{"formula": "BiSb3Se3Te3", "sg": "R3m, No. 160", "case": "+0.8% axial strain in the [100] direction", "xc": "B3LYP", "calculated energy gap [eV]": 0.93}
{"formula": "trimolybdenum phosphide", "sg": "I-42m, No. 121", "case": "-2.25% axial strain in the [001] direction", "experiment": "unstrained Mo3P (tetragonal, I-42m): density 9.14 g/cm³; unstrained Mo3P (α-V3S type, I-42m): a = 9.794, c = 4.827 Å", "xc": "DFT-PBEsol", "unit-cell parameter a [angstrom]": 9.808, "lattice parameter c [angstrom]": 4.692, "ρ [g/cm³]": 9.383, "mean nearest-neighbor separation [angstrom]": 2.444, "shortest P nearest-neighbour distance [angstrom]": 2.430, "longest P–neighbour distance in the first coordination sphere [angstrom]": 2.489}
{"formula": "TiReTe4", "sg": "P-6m2", "case": "at 1.5 GPa", "xc": "rev-vdW-DF2", "mean density of states in a window of roughly ±0.2 eV centred on EF [states/eV per atom]": 0.749}
{"formula": "ordered Hf0.5Ti0.5O2", "sg": "I-4m2, No. 119", "case": "at 12 GPa", "xc": "PET-OMAD-S (machine-learned potential)", "cell volume per atom [Å3/atom]": 11.8}
{"formula": "InPS4", "sg": "I-4, No. 82", "case": "(100) plane strained biaxially by +0.75%", "xc": "DFT-PBEsol", "remark": "without LO-TO splitting", "highest-frequency Γ mode without LO–TO splitting [cm⁻¹]": 541}
{"formula": "hexagonal zinc monosulfide", "case": "+0.5% axial strain in the [0001] direction", "xc": "DFT-PBE", "average transverse strain [%]": -0.116}
{"formula": "barium monogermanide", "sg": "P6_3/mmc, No. 194", "case": "NiAs-type input structure", "xc": "DFT (LDA)", "mean density of states in a window of roughly ±0.2 eV centred on EF [states/eV per atom]": 0.969, "mean magnitude of the group velocity on the Fermi surface [10⁵ m/s]": 4.295, "ΔE (vs. Cmcm phase) [meV per atom]": 588.5}
{"formula": "Au2O3F", "sg": "R-3m, No. 166", "xc": "SevenNet-0 (machine-learned potential)", "cell volume per atom [Å3/atom]": 15.5}
{"formula": "rock-salt caesium iodide", "case": "(001) plane strained biaxially by -3%", "experiment": "unstrained CsI (Pm-3m): volume 47.62 Å³/atom (diffraction)", "xc": "MACE-MPA-0 (machine-learned potential)", "cell volume per atom [Å3/atom]": 55.5}
{"formula": "TiCaSc2O6", "sg": "R3, No. 146", "xc": "DFT-PBE", "cell volume per atom [Å3/atom]": 12.2}
{"formula": "Cu7MnSb4", "sg": "Amm2, No. 38", "case": "uniaxially strained by +2% along [001], zero transverse strain", "xc": "PET-OMat-S (machine-learned potential)", "ΔE vs. the undeformed cell [meV per atom]": 3.114, "tension-positive uniaxial stress [GPa]": 2.905}
{"formula": "D019 yttrium trialuminide", "case": "(0001) plane strained biaxially by -3.6%", "xc": "RPBE", "cell volume per atom [Å3/atom]": 19.3}
{"formula": "PtNi4Fe3", "sg": "I4/mmm, No. 139", "xc": "DFT-PBE", "net spin moment [Bohr magnetons per atom]": 1.40}
{"formula": "monoclinic zirconium(IV) oxide", "sg": "P2_1/c, No. 14", "case": "(010) plane strained biaxially by -0.75%", "experiment": "unstrained ZrO2 (P21/c): band gap 5.5 eV", "xc": "WC", "calculated energy gap [eV]": 3.65}
{"formula": "TiAl2PbO6", "sg": "I-42m, No. 121", "xc": "DFT-r2SCAN", "remark": "doubtful", "hole conductivity effective mass (directional harmonic mean) [m₀]": 0.821}
{"formula": "Si2CGe", "sg": "P-4m2, No. 115", "xc": "DFT-PBE", "cell volume per atom [Å3/atom]": 15.3}